Simulation summary

When USbAs in P4/nmm is calculated with DFT-PBEsol, the calculated band gap is 0.00 eV.
We ran r2SCAN+SOC on the (110) facet of Mg2RhAu in Fm-3m, No. 225 (t_film = 6.7 Å) and found that its calculated band gap is 0.00 eV.
When the (100) facet of In2AlPSb2 in I-4m2, No. 119 (t_film = 8.8 Å) is calculated with DFT-HSE06, the calculated band gap is 1.36 eV.
We ran HISS on the (100) facet of Au2Ag in Pnma, No. 62 (t_film = 5.8 Å) and found that its calculated band gap is 0.00 eV.
We ran DFT-HSE06 on Pd6NiIn5 in Immm, No. 71 and found that its calculated band gap is 0.00 eV.
When Rb2HfCl6 in R-3 is calculated with WC, the calculated band gap is 4.00 eV.
When Pb3SnS2Se2 in C2/m, No. 12 is calculated with TPSSh, the calculated band gap is 0.45 eV.
When the (001) facet of InP in P42/mnm, No. 136 (t_film = 6.2 Å) is calculated with DFT-HSE06, the calculated band gap is 1.13 eV. In the lab, bulk InP (phase not stated) shows a band gap of 1.42 eV (0 K value of Varshni fit).
When the (001) facet of Mo4AlS8 in I-4m2, No. 119 (t_film = 4.8 Å) is calculated with HISS (remark: doubtful: the k-points may have missed a band edge, or a crossing of bands), the calculated band gap is 1.20 eV.
When the (100) facet of Co2NiAg in I4/mmm, No. 139 (t_film = 3.6 Å) is calculated with DFT-PBEsol, the calculated band gap is 0.00 eV.
When Ru2Pt2NiAl5 in P4/mmm is calculated with DFT-HSE06, the calculated band gap is 0.00 eV.
We ran DFT-HSE06 on the (11-20) facet of Sr2CuSi in R3m, No. 160 (t_film = 6.2 Å) and found that its calculated band gap is 0.00 eV.
When the (110) facet of NaCaP in F-43m, No. 216 (t_film = 9.5 Å) is calculated with DFT-HSE06, the calculated band gap is 1.90 eV.
When the (0001) facet of La2Pt6Zn in P-3m1, No. 164 (t_film = 18.2 Å) is calculated with DFT-r2SCAN, the calculated band gap is 0.00 eV.
We ran WC on the (110) facet of V2MoMn in F-43m, No. 216 (t_film = 8.3 Å) and found that its calculated band gap is 0.00 eV.
When HfMn2O3 in P-62c, No. 190 is calculated with DFT-HSE06, the calculated band gap is 0.00 eV.
When the (101) facet of NbAu4 in I4/m, No. 87 (t_film = 10.5 Å) is calculated with DFT-HSE06, the calculated band gap is 0.00 eV.
When a free-standing 2D crystal of TaMoReSe6 in Cm, No. 8 (3-layer-thick film) is calculated with r2SCAN+D3(BJ), the calculated band gap is 0.73 eV.
When the (110) surface of Heusler MgNi2In in Fm-3m (6.5 Å film) is calculated with MGGAC, the calculated band gap is 0.00 eV.
When a (0001)-oriented film of Ir2In3 (t ≈ 11 Å, outermost In atoms replaced with Ga) is calculated with DFT-r2SCAN, the calculated band gap is 0.00 eV.
We ran DFT-PBEsol on the (001) facet of Ba2Sr3Ca4 in C2/m, No. 12 (t_film = 8.6 Å) and found that its calculated band gap is 0.00 eV.
When ordered LaSe0.5S1.5 in Pc, No. 7 is calculated with DFT-HSE06, the calculated band gap is 0.85 eV.
We ran r2SCAN+SOC on the (110) surface of Ru2GeSi in Fm-3m (6.3 Å film) and found that its calculated band gap is 0.00 eV. Experimentally, bulk RuSi0.5Ge0.5 (alloy, P213) has a band gap of 0.2 eV (electrical transport).
When Na5HCl4 in C2/m is calculated with DFT-HSE06, the calculated band gap is 5.45 eV.
We ran HISS on the (100) facet of Cs2RbMnO4 in Imm2, No. 44 (t_film = 15.7 Å) and found that its calculated band gap is 3.72 eV.
When Hf3NbN4 in R-3m is calculated with DFT-HSE06, the calculated band gap is 0.00 eV.
When the (010) facet of Zr3TiVN5 in Imm2, No. 44 (t_film = 8.9 Å) is calculated with DFT (LDA) (remark: not the ground state), the calculated band gap is 0.00 eV.
When La2Sc in R32, No. 155 is calculated with BEEF-vdW, the calculated band gap is 0.00 eV.
We ran DFT-HSE06 on the (010) facet of Zr6C2O in Pnnm, No. 58 (t_film = 11.3 Å) and found that its calculated band gap is 0.00 eV.
We ran HSE06+D3(BJ) on a free-standing 2D crystal of NbMoS3Se in Cm, No. 8 (1-layer) and found that its calculated band gap is 0.44 eV.
When Sr2CuGe2 in C2/m is calculated with DFT-HSE06, the calculated band gap is 0.00 eV.
We ran DFT-HSE06 on a (110)-oriented film of ZrAg4 (parent-cubic {210} orientation, with a thickness of about 14 Å) and found that its calculated band gap is 0.00 eV.